DFT results

DFT-LDA run on trigonal GaInAsBi (space group P3m1) (remark: doubtful) finished: Voigt–Reuss–Hill shear modulus = 25.20 GPa, Hill Young's modulus EH = 65.30 GPa, C11 = 90.41 GPa, C12 = 39.71 GPa, C13 = 27.15 GPa, C33 = 110.5 GPa
SevenNet-l3i5 (machine-learned potential) run on tetragonal Na2Si2O5 (sodium disilicate) (space group P4/mmm) (remark: doubtful: the cell is unstable against strain in DFT) finished: Voigt–Reuss–Hill shear modulus = 84.39 GPa, Hill Young's modulus EH = 202.0 GPa, C11 = 137.9 GPa, C12 = 73.03 GPa, C13 = 59.14 GPa, C33 = 436.1 GPa; vs observed: Na2Si2O5 (amorphous): shear modulus = 22.9 GPa, Young's modulus = 60.3 GPa
PET-MAD-S 1.6 (machine-learned potential) run on rhombohedral MgAl7 (space group R-3m) finished: Voigt–Reuss–Hill shear modulus = 37.28 GPa, Hill Young's modulus EH = 96.28 GPa, C11 = 127.4 GPa, C12 = 53.46 GPa, C13 = 48.95 GPa, C33 = 134.1 GPa
PET-OMat-S (machine-learned potential) run on indium antimonide-I finished: Voigt–Reuss–Hill shear modulus = 16.09 GPa, Hill Young's modulus EH = 42.27 GPa, C11 = 50.11 GPa, C12 = 31.66 GPa, C44 = 23.34 GPa, ν_VRH = 0.314; vs observed: shear modulus = 24.2 GPa (zincblende, isotropic polycrystal average), Young's modulus = 61.9 GPa (zincblende, isotropic polycrystal average), C11 = 67 GPa (single crystal, 298 K), C12 = 36.7 GPa (single crystal, 298 K, adiabatic), C44 = 30.2 GPa (cubic ZnS structure), Poisson's ratio = 0.298 (isotropic average of measured elastic constants)
PET-MAD-S 1.6 (machine-learned potential) run on TiGeSi4N8 (space group Pm) finished: Voigt–Reuss–Hill shear modulus = 85.13 GPa, Hill Young's modulus EH = 224.6 GPa, ν_VRH = 0.319, speed of sound (longitudinal, polycrystalline) = 9.391 km s⁻¹, isotropic aggregate VS = 4.841 km s⁻¹, Debye temperature derived from elastic moduli = 720.0 K
GGA-PBEsol run on rhombohedral Ca2LaRuO6 (space group R-3) (remark: not the ground state) finished: Voigt–Reuss–Hill shear modulus = 56.21 GPa, Hill Young's modulus EH = 147.0 GPa, C11 = 235.6 GPa, C12 = 111.3 GPa, C13 = 73.80 GPa, C33 = 180.4 GPa
SevenNet-0 (machine-learned potential) run on Zr3Ge3N8 (space group R-3m) finished: Voigt–Reuss–Hill shear modulus = 76.42 GPa, Hill Young's modulus EH = 205.3 GPa, C11 = 323.8 GPa, C12 = 162.8 GPa, C13 = 159.7 GPa, C33 = 351.6 GPa
PET-MAD-S 1.6 (machine-learned potential) run on cubic S (sulfur) (space group Pm-3m) finished: Voigt–Reuss–Hill shear modulus = 13.33 GPa, Hill Young's modulus EH = 37.91 GPa, ν_VRH = 0.422, speed of sound (longitudinal, polycrystalline) = 5.630 km s⁻¹, isotropic aggregate VS = 2.067 km s⁻¹, Debye temperature derived from elastic moduli = 271.4 K; vs observed: S (Fddd): Young's modulus = 19.5 GPa; S (amorphous, glassy): shear modulus = 2.1 GPa (273 K), Poisson's ratio = 0.379 (273 K); S (α, Fddd): Debye temperature = 250 K
MACE-MPA-0+D3(BJ) (machine-learned potential) run on BiSb3Se3Te3 (space group R3m) finished: Voigt–Reuss–Hill shear modulus = 17.21 GPa, Hill Young's modulus EH = 44.25 GPa
PBE+D3(BJ) run on ε-indium monoselenide finished: Voigt–Reuss–Hill shear modulus = 14.43 GPa, Hill Young's modulus EH = 36.69 GPa, C11 = 61.66 GPa, C12 = 22.36 GPa, C13 = 13.44 GPa
GGA-PBE run on cubic SrMnO3 (strontium manganite) (space group Pm-3m) (remark: not the ground state) finished: Voigt–Reuss–Hill shear modulus = 101.2 GPa, Hill Young's modulus EH = 251.5 GPa, C11 = 280.2 GPa, C12 = 104.9 GPa, C44 = 111.3 GPa, maximum local spin moment = 2.425 Bohr magnetons; vs observed: ordered moment = 2.6 μB (cubic, for Mn, 77 K)
PET-MAD-S 1.6 (machine-learned potential) run on tetragonal ReMoO6 (space group P4/mmm) finished: Voigt–Reuss–Hill shear modulus = 119.4 GPa, Hill Young's modulus EH = 305.1 GPa, C11 = 595.0 GPa, C12 = 60.62 GPa, C13 = 52.38 GPa, C33 = 540.0 GPa
PET-OMat-S (machine-learned potential) run on orthorhombic W2VN3 (space group Pmn21) finished: Voigt–Reuss–Hill shear modulus = 182.4 GPa, Hill Young's modulus EH = 467.3 GPa
GFN1-xTB (tight binding) run on BiTe (space group Fm-3m) finished: Voigt–Reuss–Hill shear modulus = 18.30 GPa, Hill Young's modulus EH = 51.71 GPa, structural energy difference relative to the P-3m1 form = 172.2 meV atom⁻¹, ν_VRH = 0.412
PET-MAD-S 1.6 (machine-learned potential) run on trigonal Sn2PbSi (space group P3m1) finished: Voigt–Reuss–Hill shear modulus = 17.90 GPa, Hill Young's modulus EH = 47.22 GPa, C11 = 67.83 GPa, C12 = 33.97 GPa, C13 = 26.58 GPa, C33 = 81.74 GPa
PBE+D3(BJ) run on zinc-blende cadmium telluride (space group F-43m), on the lattice of HgTe finished: Voigt–Reuss–Hill shear modulus = 12.75 GPa, Hill Young's modulus EH = 34.22 GPa, C44 = 17.77 GPa, isotropic aggregate VS = 1.519 km s⁻¹, Debye temperature derived from elastic moduli = 153.7 K; vs observed: unstrained CdTe (F-43m): shear modulus = 14.2 GPa, Young's modulus = 38 GPa (polycrystal, 298 K); unstrained CdTe (sphalerite, F-43m): Debye temperature = 158 K (best fit to thermal property data); unstrained CdTe (zincblende, F-43m): C44 = 19.94 GPa (298 K), transverse speed of sound = 1.7 km/s (300 K)